C10H16B2N2O2 (C2/c): theory against experiment

Volume: calculated: r2SCAN+rVV10 8.65 Å³/atom | measured: 9.24 Å³/atom (173 K, diffraction)